Ba3GaAs3 (Pnma): calculated and measured properties

Volume
- calculated, r2SCAN+rVV10: 32.41 Å³/atom
- calculated, HSEsol: 31.84 Å³/atom
- measured: 32.41 Å³/atom (200 K, diffraction)